According to PBE+D3(BJ), Mo4S7Se [Pm] (-4.5% biaxial strain in the (001) plane, other dimensions held) has an energy relative to the unstrained structure of 68.17 meV/atom and an average in-plane stress (tensile positive) of -14.97 GPa.
At the PBE level, Sm4FeCd [F-43m] shows an a of 13.69 Å.
In the lab, YTaO4 (M' monoclinic, P2/c) shows a formation enthalpy of -2067 kJ/mol (powder, 298 K, oxide melt solution calorimetry with literature oxide enthalpies). At the PBE level, YTaO4 [P-4m2] (remark: doubtful: it includes the strain energy of another functional's geometry) shows a ΔH_f of -3.0 eV per atom.
At the LDA level, Mn₂HgS₃ [#44] (ferromagnetic configuration) shows an electronic DOS in a window of about ±0.4 eV centered on the Fermi energy of 0.267 states/eV per atom, a DOS spin polarization near E_F of -16.78 % and a maximum atom-resolved spin moment of 4.150 μB.
According to PBEsol, Li₃La [#221] has a ΔH_f of 0.3 eV per atom.
At the SevenNet-l3i5+D3(BJ) (machine-learned potential) level, Ga₃AlPAs₃ [#8] (under biaxial strain of +0.8% in the (010) plane) shows an average volume per atom of 22 Å³/atom.
According to r2SCAN, a two-dimensional crystal of NbOI₂ has an IP of 5.5 eV.
Measurements on Ni (fcc, Fm-3m) find a saturation moment per atom of 0.604 μB (0 K). At the PBE level, face-centered cubic Ni ((111)-layered antiferromagnetic order) shows a net magnetization of 0.0 μ_B/atom.